At the r²SCAN+rVV10 level, Li2(NH3)8Te2 [P-1] shows a volume of 9.9 Å³ per atom. Measurements on it find a volume of 10.34 Å³/atom (123 K, diffraction).